First-principles data

compound  space group  case  expt.  functional  remark  result
gamma′-TiCo3  -  +1.5% uniaxial strain along [111]  -  PBEsol+SOC  -  electronic DOS in a window of about ±0.2 eV centered on the Fermi energy 1.310 states/eV per atom; maximum spin magnetic moment on a single atom 0.991 Bohr magnetons; largest orbital moment magnitude on any atom 0.050 Bohr magnetons
LaGa2  Fd-3m  -  LaGa2 (P6/mmm): formation enthalpy -207 kJ/mol (298.15 K, liquid gallium solution calorimetry)  SevenNet-l3i5 (machine-learned potential)  -  formation energy -0.62 eV atom⁻¹
LuScO3 (lutetium scandate)  R3c  -  -  DFT-PBEsol  -  total (electronic + ionic) dielectric constant 17.9
Hf4FeZn3  P4/mmm  spins alternating (001) planes  -  DFT-r2SCAN  -  net magnetic moment μ 0.00 μ_B/atom
PbZn2O3  Immm  at 5 GPa  -  PBEsol+U  -  calculated bandgap energy 1.86 eV
MnFe2Ga  P4/mmm  -  -  DFT-r2SCAN  not the ground state; doubtful: it includes the strain energy of another functional's geometry  formation energy -0.04 eV atom⁻¹
Sc3HfCo4  Pmmm  +1.5% biaxial strain in the (001) plane  -  DFT-PBEsol  -  lattice constant a 3.141 angstrom; lattice parameter b 4.426 angstrom; unit-cell edge length c 8.611 angstrom; D_calc 7.617 g/cm3; avg. NN distance r_NN 2.647 angstrom; minimum distance from Hf to its nearest neighbors 2.617 angstrom
Ir2CoZn  C2/m  spins 120° spiral  -  DFT-r2SCAN  -  electronic DOS in a window of about ±0.4 eV centered on the Fermi energy 1.013 states/eV per atom; maximum spin magnetic moment on a single atom 1.864 Bohr magnetons
MgRh4CoGa2  P4/mmm  -  -  DFT-PBEsol  -  lattice constant a 4.231 angstrom; unit-cell edge length c 6.002 angstrom; D_calc 9.804 g/cm3; avg. NN distance r_NN 2.579 angstrom; minimum distance from Rh to its nearest neighbors 2.563 angstrom; longest Rh bond length in the first coordination shell 3.107 angstrom
Ru2PtAgAl6  Amm2  -  -  r²SCAN+rVV10  -  electronic DOS in a window of about ±0.2 eV centered on the Fermi energy 0.130 states/eV per atom
In3As2Sb  P-3m1  -  -  PET-OMat-S (machine-learned potential)  -  compression modulus 52 GPa
TiSOCl6  P-1  -3% biaxial strain in the (001) plane, other dimensions held  -  SOGGA11  -  effective mass of electrons 2.96 m₀